{"compound": "Ag2HgGeSSe3", "space_group": "Cm", "method": "PET-MAD-S 1.6+D3(BJ) (machine-learned potential)", "average volume per atom [Å^3/atom]": 25.1}
{"compound": "CaB2SnO6", "space_group": "R-3", "method": "SevenNet-0 (machine-learned potential)", "average volume per atom [Å^3/atom]": 11.4, "experiment": "volume 10.96 Å³/atom (diffraction)"}
{"compound": "SrAlInGe2O8", "space_group": "P3", "method": "r²SCAN", "average volume per atom [Å^3/atom]": 15.7}
{"compound": "HfSn2S6", "space_group": "C2/m", "method": "MACE-MPA-0+D3(BJ) (machine-learned potential)", "average volume per atom [Å^3/atom]": 22.0}
{"compound": "Pb2OF2", "space_group": "P4_2/nmc", "method": "HSE06", "average volume per atom [Å^3/atom]": 19.9, "experiment": "volume 19.02 Å³/atom (diffraction)"}
{"compound": "YbFe2", "space_group": "P63/mmc", "method": "PET-OMat-S (machine-learned potential)", "average volume per atom [Å^3/atom]": 15.3}
{"compound": "Fe2PtNi5", "space_group": "Pbam", "method": "PBEsol", "average volume per atom [Å^3/atom]": 11.3}
{"compound": "MnBiSe2Br", "space_group": "Pnma", "method": "HSE06", "remark": "not the ground state", "average volume per atom [Å^3/atom]": 26.7}
{"compound": "Y2Zn2Al", "space_group": "P4/mbm", "method": "PET-OMat-S (machine-learned potential)", "average volume per atom [Å^3/atom]": 21.8}
{"compound": "Sc8Ir2CuAu3In2", "space_group": "Pm", "method": "PBEsol", "average volume per atom [Å^3/atom]": 18.6}
{"compound": "Ca4Nb4SnGe3", "space_group": "Amm2", "method": "PET-MAD-S 1.6 (machine-learned potential)", "average volume per atom [Å^3/atom]": 22.8}
{"compound": "TiWGe4", "space_group": "F222", "method": "r²SCAN", "average volume per atom [Å^3/atom]": 15.5}